Simulation summary

Within DD-r²SCANH with spin-orbit coupling, Ruddlesden-Popper Zr2Ba3S7 in P4_2/mnm is found to have a calculated E_g of 1.9 eV. Measurements on it find a band gap of 1.28 eV (single crystal, 295 K, photoluminescence peak).
Within DFT (r2SCAN), Nb2MgN4 in R-3m is found to have a formation energy per atom of -1.0 eV per atom.
Within r²SCAN+rVV10, Rh2OS2 in P2_1/m is found to have a net magnetic moment μ of 0.0 μ_B/atom.
Within r²SCAN+U+rVV10, CuAgK4SiF12 in P2/m is found to have a bulk modulus of 40 GPa.
Within DFT (r2SCAN), IrCo in R-3m is found to have a calculated E_g of 0.0 eV.
Within HSE06+D3, HfNiBi2O6 in P2_1/c is found to have a net magnetic moment μ of 0.0 μ_B/atom.
ZnSrTe2 in I4/mcm was studied in DFT (r2SCAN), where its ρ_calc equals 5.77 g/cm^3, its ΔE vs. competing phases equals 136 meV atom⁻¹ and its cohesive energy per atom equals 3.12 eV per atom.
The (100) surface of Cu12Fe17RuO40 in C2/m was studied in DFT (r2SCAN), where its E_surf equals 1.2 J/m2.
Mo2Zr2Si in P-1 was studied in DFT (r2SCAN), where its formation energy per atom equals -0.5 eV per atom.
Ga5NiSr2Si in Pmma was studied in DFT (r2SCAN), where its ρ_calc equals 5.45 g/cm^3, its ΔE vs. competing phases equals 50 meV atom⁻¹, its cohesive energy per atom equals 3.50 eV per atom and its N(E_F) equals 0.29 per eV per atom.
PtZnAg2S4 in P1 was studied in r²SCAN+rVV10, where its net magnetic moment μ equals 0.0 μ_B/atom.
Sc2FeCuO6 in Ibca was studied in r²SCAN+U, where its volume per atom equals 11 Å3/atom.
AlSi5B23 in P1 was studied in a learned potential, on a structure that the potential relaxed and DFT didn't, where its MLIP-relaxed volume (no DFT relaxation) equals 9.68 Å3/atom, its MLIP formation energy (MLIP-relaxed structure, no DFT relaxation) equals -0.012 eV per atom and its ML-potential decomposition energy (negative if stable, structure relaxed by the potential and not by DFT) equals 24 meV atom⁻¹.
La2Ge in I4/mmm was studied in DFT (r2SCAN), where its site magnetic moment (max.) equals 0.13 μ_B, its saturation magnetisation μ_0M_s equals 0.06 T and its magnitude of the spin polarisation of the Fermi-level density of states equals 8 %.
Co4Si3 in P2_1 was studied in DFT (r2SCAN) (remark: the magnetic order is undecided), where its site magnetic moment (max.) equals 1.86 μ_B, its saturation magnetisation μ_0M_s equals 0.37 T, its magnitude of the spin polarisation of the Fermi-level density of states equals 32 % and its energy change from FM to the most stable non-FM ordering equals 0.0 meV per magnetic atom.
marokite-type Mn3O4 was studied in r²SCAN+U, where its ρ_calc equals 5.32 g/cm^3 and its ΔE vs. competing phases equals 42 meV atom⁻¹. Experiment gives Mn3O4 (tetragonal, I41/amd) a density of 4.84 g/cm³ (298 K).
CuSiO3 in Pmma was studied in r²SCAN+U+rVV10, where its volume per atom equals 11 Å3/atom. As measured, CuSiO3 (R-3) has a volume of 15.50 Å³/atom (diffraction).
Within r²SCAN+rVV10, In3SbS4 in C2/m is found to have a calculated E_g of 1.2 eV.
RuCo2Sb4 in P2_1/c was studied in r²SCAN+rVV10, where its site magnetic moment (max.) equals 0.68 μ_B, its saturation magnetisation μ_0M_s equals 0.01 T and its magnitude of the spin polarisation of the Fermi-level density of states equals 10 %.
Within DFT (r2SCAN), RuFe in Pm-3m is found to have a ρ_calc of 10.04 g/cm^3, a ΔE vs. competing phases of 55 meV atom⁻¹, a cohesive energy per atom of 5.43 eV per atom and a N(E_F) of 0.71 per eV per atom.
RhOSe in Pnma was studied in r²SCAN+rVV10, where its volume per atom equals 15 Å3/atom.
Be4ZnTe5 in I-4m2 was studied in r²SCAN+rVV10, where its ρ_calc equals 5.23 g/cm^3, its ΔE vs. competing phases equals 12 meV atom⁻¹ and its cohesive energy per atom equals 3.44 eV per atom.
TiNbVIn in P4/mmm was studied in DFT (r2SCAN), where its volume per atom equals 18 Å3/atom.
CoSr2N2 in I4/mmm (double counting: fixed, bands: r2scan, kelvin: 600) was studied in r²SCAN+DMFT at 600 K with a fixed double counting, paramagnetic, where its largest long-lived local moment of the paramagnet along a single axis from dynamical mean-field theory equals 2.20 μ_B and its largest equal-time local moment along one axis in DMFT equals 2.32 μ_B.